First-principles data

tetragonal As2O5
functional: HSE06
volume per atom: 12 A^3/atom
experiment: As2O5 (P212121): volume 12.07 Å³/atom (diffraction)

tetragonal Al4As3Ga2Sb3 in I-42d
functional: r²SCAN+rVV10 with the gap of HSE06, with independent particles
largest principal value of the long-wavelength refractive index n_∞: 3.17
Wemple–DiDomenico oscillator energy: 4.2 eV

CrH in Fm-3m, no spin
functional: r²SCAN
volume per atom: 7 A^3/atom

rhombohedral lead lutetium oxide (Pb3Lu2O6) in R-3c, wavelength: 193
functional: HSE06 with independent particles
α at 193 nm based on the HSE06 electronic structure: 71.40 per μm
electronic dielectric constant ε_∞ (HSE06, IPA): 4.92
Abbe value based on the HSE06 electronic structure: 18.9

Nd8Th in I4/mmm
functional: r²SCAN+rVV10
volume per atom: 34 A^3/atom

tetragonal tantalum vanadium carbide (TaV4C5) in I4/m, (001) slab
functional: r²SCAN
surface formation energy: 1.4 J m⁻²

α-Hg2MoO4 in C2/c
functional: r²SCAN
calculated Kane parameter E_p for the transition across the lowest direct bandgap: 1.99 eV

triclinic ScSeTe in P-1
functional: r²SCAN
K_0: 49 GPa

tetragonal Cu-Zn-Al compound Cu6Zn6Al (110) surface in I4/mmm
functional: r²SCAN
WF: 4.7 eV

monoclinic O4Y2 in C2/m
functional: HSE06
lattice contribution to the thermal conductivity at 300 K, maximum over all directions (Boltzmann transport, HSE06): 17.86 W m-1 K-1

cubic Y-Ru compound YRu2 in Fd-3m
functional: r²SCAN
majority-minus-minority spin polarisation of the current: -28 %
minimum plasma frequency over all directions: 3.88 eV
highest Drude plasma frequency along any direction: 3.88 eV
resistivity–mean free path product: 12.8 10⁻¹⁶ Ω m²
ρ × λ (best axis): 12.8 10⁻¹⁶ Ω m²
product of bulk resistivity and mean free path along the least favourable axis: 12.8 10⁻¹⁶ Ω m²

monoclinic CsGe3Hf3O16Rb2Ta in Cm
functional: r²SCANh
remark: without LO-TO splitting
top zone-centre optical mode: 893 1/cm

Y4Se3S in Cmmm
functional: r²SCAN+rVV10
volume per atom: 23 A^3/atom

Cs2NaSb in R3m
functional: r²SCAN+rVV10
E_form: -0.6 eV/atom

trigonal MoSeTe in P-3m1
functional: r²SCAN+rVV10
shear modulus of elasticity: 32 GPa
Young's modulus E: 77 GPa

rhombohedral AgN4Pa3S2 in R3m
functional: HSE06
net magnetization: 0.0 Bohr magnetons per atom

trigonal lutetium scandium nitride (LuSc2N2) in P-3m1
functional: r²SCAN
electron-phonon resistivity at 300 K: 20 μΩ-cm

hexagonal BCTc8 in P-6m2
functional: r²SCAN
R(58.4 nm) from TDDFT: 38.3 %
R(30.4 nm) from TDDFT: 0.61 %
TD-DFT optical penetration depth δ_p at λ = 58.4 nm: 4.4 nm
TD-DFT optical penetration depth δ_p at λ = 30.4 nm: 15.5 nm

cubic lithium titanium iridium silicide (LiTiIrSi) in F-43m, temperature: 300
functional: r²SCAN
lattice contribution to the thermal conductivity at 300 K, maximized over direction (Boltzmann equation, r2SCAN functional): 20.37 W m-1 K-1
isotopically pure average lattice thermal conductivity at 300 K (r2SCAN, BTE): 21.23 W m-1 K-1
four-phonon (4ph) share of scattering among the phonons responsible for heat transport at 300 K from the Peierls–Boltzmann equation in r2SCAN: 4.0 %
phonon mean free path at which the normalized cumulative κ_L reaches 0.5 (BTE with r2SCAN, T = 300 K): 88.8 nm
r2SCAN phonon thermal conductivity in the a direction at 300 K from Boltzmann transport theory: 20.37 W m-1 K-1
component of the lattice thermal conductivity tensor along b at 300 K (DFT-r2SCAN, BTE): 20.37 W m-1 K-1

scheelite-type O4ReTl
functional: r²SCAN+rVV10
density ρ: 7.18 g/cm³
energy above the convex hull of competing phases: -154 meV/atom
cohesive energy E_c: 5.28 eV/atom
experiment: O4ReTl (phase not stated): density 6.89 g/cm³

rhombohedral silver palladium aluminum oxide (AgPdAl2O4) in R-3m, start: r²SCAN
functional: G₀W₀@r²SCAN
Z(E_F) from r2SCAN-based G0W0: 0.61
G0W0/r2SCAN relative band narrowing at E_F: -8 %
occupied band width W_occ (G0W0 starting from r²SCAN): 9.35 eV

monoclinic lutetium copper tantalum oxide (LuCu6Ta7O22) in C2, temperature: 300
functional: Boltzmann equation in r²SCAN
mean κ_lat at T = 300 K obtained by solving the phonon Boltzmann equation with r2SCAN force constants: 2.00 W m-1 K-1
smallest principal value of the lattice thermal conductivity tensor at 300 K from the Boltzmann transport equation with r²SCAN: 1.63 W m-1 K-1
highest-to-lowest directional ratio of lattice thermal conductivity κ_l at 300 K obtained by solving the BTE with r2SCAN force constants: 1.34
mean ratio of phonon line width to phonon frequency at 300 K (DFT-BTE, r2SCAN): 3.10 %
r2SCAN BTE coherent share of κ_lat at 300 K: 39.40 %

Tl5IBr8 in I-4
functional: r²SCAN+rVV10
shear modulus of elasticity: 5 GPa
Young's modulus E: 14 GPa

trigonal AsF3Pb3 in P3m1
functional: HSE06
calculated band gap: 0.9 eV